Simulation summary

MgSnSb2 [I-42d] by SevenNet-0 (machine-learned potential) -> elastic constant C44 11.45 GPa, frequency of the highest optical mode at Γ in the computed cell 235.9 cm^-1, polycrystalline Poisson's ratio ν (Hill average) 0.392, longitudinal wave speed cL in a polycrystal 3.450 km s⁻¹, isotropic aggregate VS 1.454 km s⁻¹, Debye temperature derived from elastic moduli 148.3 K
Ti₃Mn₃O (titanium manganese oxide) [P-31m, no. 162], superlattice with 2/2 periodicity by MACE-MPA-0 (machine-learned potential) -> elastic constant C44 42.09 GPa, polycrystalline Poisson's ratio ν (Hill average) 0.354, longitudinal wave speed cL in a polycrystal 5.250 km s⁻¹, isotropic aggregate VS 2.495 km s⁻¹, Debye temperature derived from elastic moduli 333.5 K
TiTaCu intermetallic [P4/nmm, no. 129] by EAM (force field) -> elastic constant C44 70.43 GPa, frequency of the highest optical mode at Γ in the computed cell 243.2 cm^-1, polycrystalline Poisson's ratio ν (Hill average) 0.333, longitudinal wave speed cL in a polycrystal 3.994 km s⁻¹, isotropic aggregate VS 1.997 km s⁻¹, Debye temperature derived from elastic moduli 263.8 K
Cr₂Ga intermetallic [I4/mmm, no. 139] by PET-OMat-S (machine-learned potential) -> elastic constant C44 93.97 GPa, frequency of the highest optical mode at Γ in the computed cell 305.1 cm^-1, polycrystalline Poisson's ratio ν (Hill average) 0.230, longitudinal wave speed cL in a polycrystal 5.685 km s⁻¹, isotropic aggregate VS 3.365 km s⁻¹, Debye temperature derived from elastic moduli 476.9 K
scandium sesquitelluride [I4₁md, no. 109] by SevenNet-0 (machine-learned potential) -> elastic constant C44 5.63 GPa, frequency of the highest optical mode at Γ in the computed cell 268.2 cm^-1, polycrystalline Poisson's ratio ν (Hill average) 0.315, longitudinal wave speed cL in a polycrystal 2.158 km s⁻¹, isotropic aggregate VS 1.122 km s⁻¹, Debye temperature derived from elastic moduli 105.0 K
BaNi₂Ga intermetallic [R-3m, no. 166] by SevenNet-0 (machine-learned potential) -> elastic constant C44 11.23 GPa, frequency of the highest optical mode at Γ in the computed cell 225.8 cm^-1, polycrystalline Poisson's ratio ν (Hill average) 0.317, longitudinal wave speed cL in a polycrystal 3.609 km s⁻¹, isotropic aggregate VS 1.870 km s⁻¹, Debye temperature derived from elastic moduli 222.9 K
Co₄PtNi intermetallic [P6/mmm, no. 191] by PET-OMat-S (machine-learned potential) -> elastic constant C44 38.52 GPa, polycrystalline Poisson's ratio ν (Hill average) 0.333, longitudinal wave speed cL in a polycrystal 5.024 km s⁻¹, isotropic aggregate VS 2.515 km s⁻¹, Debye temperature derived from elastic moduli 368.0 K
MgYCuAsP [P3m1, no. 156], superlattice with 2/2 periodicity by PET-OMAD-S (machine-learned potential) -> elastic constant C44 37.23 GPa, polycrystalline Poisson's ratio ν (Hill average) 0.271, longitudinal wave speed cL in a polycrystal 5.197 km s⁻¹, isotropic aggregate VS 2.914 km s⁻¹, Debye temperature derived from elastic moduli 360.7 K
NiAs-type aluminium phosphide [P6₃/mmc, no. 194] by PET-MAD-S 1.6 (machine-learned potential) -> elastic constant C44 27.16 GPa, polycrystalline Poisson's ratio ν (Hill average) 0.313, longitudinal wave speed cL in a polycrystal 7.249 km s⁻¹, isotropic aggregate VS 3.783 km s⁻¹, Debye temperature derived from elastic moduli 499.8 K; vs measured: AlP (F-43m): Debye temperature 687 K (300 K)
MnPd₄Ni₃ intermetallic [I4/mmm, no. 139] by PET-OMat-S (machine-learned potential) -> elastic constant C44 96.41 GPa, frequency of the highest optical mode at Γ in the computed cell 237.8 cm^-1, polycrystalline Poisson's ratio ν (Hill average) 0.321, longitudinal wave speed cL in a polycrystal 4.862 km s⁻¹, isotropic aggregate VS 2.495 km s⁻¹, Debye temperature derived from elastic moduli 349.0 K
CaSn₂Se₃ (calcium tin selenide) [P-3m1, no. 164] by DFT (PBEsol) -> elastic constant C44 46.18 GPa, polycrystalline Poisson's ratio ν (Hill average) 0.264, longitudinal wave speed cL in a polycrystal 4.193 km s⁻¹, isotropic aggregate VS 2.375 km s⁻¹, Debye temperature derived from elastic moduli 264.0 K
Pb4SSeTe2 [R-3m] by PET-MAD-S 1.6 (machine-learned potential) -> elastic constant C44 36.80 GPa, polycrystalline Poisson's ratio ν (Hill average) 0.281, longitudinal wave speed cL in a polycrystal 3.096 km s⁻¹, isotropic aggregate VS 1.708 km s⁻¹, Debye temperature derived from elastic moduli 179.3 K
Ir₄GaSn₂Pb intermetallic [P-6m2, no. 187], superlattice with 1/1 periodicity by PET-OMat-S (machine-learned potential) -> elastic constant C44 84.18 GPa, polycrystalline Poisson's ratio ν (Hill average) 0.350, longitudinal wave speed cL in a polycrystal 3.938 km s⁻¹, isotropic aggregate VS 1.891 km s⁻¹, Debye temperature derived from elastic moduli 234.6 K
Zr₂TaBi intermetallic [P4/mmm, no. 123] by PET-MAD-S 1.6 (machine-learned potential) -> elastic constant C44 48.02 GPa, frequency of the highest optical mode at Γ in the computed cell 196.8 cm^-1, polycrystalline Poisson's ratio ν (Hill average) 0.305, longitudinal wave speed cL in a polycrystal 3.939 km s⁻¹, isotropic aggregate VS 2.086 km s⁻¹, Debye temperature derived from elastic moduli 247.3 K
Co2Al2Ga [P-3m1] by SevenNet-l3i5 (machine-learned potential) -> elastic constant C44 70.16 GPa, frequency of the highest optical mode at Γ in the computed cell 379.9 cm^-1, polycrystalline Poisson's ratio ν (Hill average) 0.299, longitudinal wave speed cL in a polycrystal 6.510 km s⁻¹, isotropic aggregate VS 3.488 km s⁻¹, Debye temperature derived from elastic moduli 484.9 K
WPd4 [I4/m] by PET-OMAD-S (machine-learned potential) -> elastic constant C44 124.3 GPa, frequency of the highest optical mode at Γ in the computed cell 223.1 cm^-1, polycrystalline Poisson's ratio ν (Hill average) 0.329, longitudinal wave speed cL in a polycrystal 5.045 km s⁻¹, isotropic aggregate VS 2.548 km s⁻¹, Debye temperature derived from elastic moduli 348.5 K
FePd₂Ag intermetallic [P4/mmm, no. 123] by MACE-MPA-0 (machine-learned potential) -> elastic constant C44 63.68 GPa, frequency of the highest optical mode at Γ in the computed cell 223.4 cm^-1, polycrystalline Poisson's ratio ν (Hill average) 0.349, longitudinal wave speed cL in a polycrystal 4.300 km s⁻¹, isotropic aggregate VS 2.071 km s⁻¹, Debye temperature derived from elastic moduli 279.1 K
Hg₃ZnSeSTe₂ [P3m1, no. 156], superlattice with 1/1 periodicity by Stillinger-Weber (force field) -> elastic constant C44 17.89 GPa, frequency of the highest optical mode at Γ in the computed cell 329.8 cm^-1, polycrystalline Poisson's ratio ν (Hill average) 0.343, longitudinal wave speed cL in a polycrystal 3.184 km s⁻¹, isotropic aggregate VS 1.556 km s⁻¹, Debye temperature derived from elastic moduli 170.1 K
copper(II) oxide [P4₂/mmc, no. 131] by MACE-MPA-0 (machine-learned potential) -> elastic constant C44 15.38 GPa, polycrystalline Poisson's ratio ν (Hill average) 0.405, longitudinal wave speed cL in a polycrystal 5.327 km s⁻¹, isotropic aggregate VS 2.129 km s⁻¹, Debye temperature derived from elastic moduli 321.1 K; vs measured: CuO (C2/c): Poisson's ratio 0.31 (polycrystal, measured elastic data extrapolated to full density), Debye temperature 390 K (calorimetric, low-temperature heat capacity)
Ta₄W₂TiAl intermetallic [P4/mmm, no. 123], superlattice with 1/1 periodicity by PET-OMat-S (machine-learned potential) -> elastic constant C44 58.98 GPa, polycrystalline Poisson's ratio ν (Hill average) 0.355, longitudinal wave speed cL in a polycrystal 4.323 km s⁻¹, isotropic aggregate VS 2.047 km s⁻¹, Debye temperature derived from elastic moduli 265.6 K
LaPd₂SbP [P4/nmm, no. 129] by PET-OMat-S (machine-learned potential) -> elastic constant C44 30.42 GPa, polycrystalline Poisson's ratio ν (Hill average) 0.356, longitudinal wave speed cL in a polycrystal 4.266 km s⁻¹, isotropic aggregate VS 2.017 km s⁻¹, Debye temperature derived from elastic moduli 246.1 K
BaCaSi₄ (barium calcium silicide) [P6/mmm, no. 191], superlattice with 2/2 periodicity by PET-OMAD-S (machine-learned potential) -> elastic constant C44 40.18 GPa, polycrystalline Poisson's ratio ν (Hill average) 0.396
hcp Ag [P63/mmc] by PET-MAD-S 1.6 (machine-learned potential) -> elastic constant C44 24.42 GPa, polycrystalline Poisson's ratio ν (Hill average) 0.334, longitudinal wave speed cL in a polycrystal 3.463 km s⁻¹, isotropic aggregate VS 1.730 km s⁻¹, Debye temperature derived from elastic moduli 222.8 K; vs measured: Ag (Fm-3m): longitudinal speed of sound 3.6 km/s (approximate), transverse speed of sound 1.6 km/s (0.99 fine); Ag (fcc, Fm-3m): Poisson's ratio 0.37 (298 K), Debye temperature 226 K (calorimetric, low-temperature limit)
Hg₃ZnSe₂Te₂ [P3m1, no. 156] by DFT (PBEsol) -> elastic constant C44 13.11 GPa, frequency of the highest optical mode at Γ in the computed cell 209.3 cm^-1, polycrystalline Poisson's ratio ν (Hill average) 0.356, longitudinal wave speed cL in a polycrystal 3.021 km s⁻¹, isotropic aggregate VS 1.428 km s⁻¹, Debye temperature derived from elastic moduli 153.8 K
AGS [P-4m2, no. 115] by hybrid DFT (HSE06) -> elastic constant C44 29.49 GPa, polycrystalline Poisson's ratio ν (Hill average) 0.337, longitudinal wave speed cL in a polycrystal 4.589 km s⁻¹, isotropic aggregate VS 2.276 km s⁻¹, Debye temperature derived from elastic moduli 272.7 K; vs measured: AgGaS2 (I-42d): Poisson's ratio 0.37, Debye temperature 255 K
CaNiSnGe₂ (calcium nickel tin germanide) [I4mm, no. 107] by PET-OMat-S (machine-learned potential) -> elastic constant C44 19.12 GPa, frequency of the highest optical mode at Γ in the computed cell 238.0 cm^-1, polycrystalline Poisson's ratio ν (Hill average) 0.358, longitudinal wave speed cL in a polycrystal 4.134 km s⁻¹, isotropic aggregate VS 1.944 km s⁻¹, Debye temperature derived from elastic moduli 238.0 K
CoPd₂InSb (cobalt palladium indium antimonide) [P-6m2, no. 187] by PET-OMat-S (machine-learned potential) -> elastic constant C44 42.22 GPa, frequency of the highest optical mode at Γ in the computed cell 254.9 cm^-1, polycrystalline Poisson's ratio ν (Hill average) 0.348, longitudinal wave speed cL in a polycrystal 4.262 km s⁻¹, isotropic aggregate VS 2.057 km s⁻¹, Debye temperature derived from elastic moduli 263.5 K
AuIn4Sb [R-3m] by PET-OMat-S (machine-learned potential) -> elastic constant C44 4.47 GPa, polycrystalline Poisson's ratio ν (Hill average) 0.424, longitudinal wave speed cL in a polycrystal 2.535 km s⁻¹, isotropic aggregate VS 0.920 km s⁻¹, Debye temperature derived from elastic moduli 101.5 K
TaIrRhZn intermetallic [I-4m2, no. 119] by PET-OMat-S (machine-learned potential) -> elastic constant C44 113.5 GPa, polycrystalline Poisson's ratio ν (Hill average) 0.333, longitudinal wave speed cL in a polycrystal 4.791 km s⁻¹, isotropic aggregate VS 2.399 km s⁻¹, Debye temperature derived from elastic moduli 324.8 K
FeCoPt₂Ni₂ intermetallic [P-6m2, no. 187], superlattice with 1/1 periodicity by MACE-MPA-0 (machine-learned potential) -> elastic constant C44 54.09 GPa, polycrystalline Poisson's ratio ν (Hill average) 0.327, longitudinal wave speed cL in a polycrystal 4.854 km s⁻¹, isotropic aggregate VS 2.462 km s⁻¹, Debye temperature derived from elastic moduli 349.8 K
SnGeSTe [R3m, no. 160] by MACE-MPA-0 (machine-learned potential) -> elastic constant C44 15.85 GPa, frequency of the highest optical mode at Γ in the computed cell 199.4 cm^-1, polycrystalline Poisson's ratio ν (Hill average) 0.317, longitudinal wave speed cL in a polycrystal 3.194 km s⁻¹, isotropic aggregate VS 1.655 km s⁻¹, Debye temperature derived from elastic moduli 182.9 K
Ga2Se2S [I41md] by SevenNet-0 (machine-learned potential) -> elastic constant C44 12.91 GPa, frequency of the highest optical mode at Γ in the computed cell 336.8 cm^-1, polycrystalline Poisson's ratio ν (Hill average) 0.297, longitudinal wave speed cL in a polycrystal 3.100 km s⁻¹, isotropic aggregate VS 1.666 km s⁻¹, Debye temperature derived from elastic moduli 180.9 K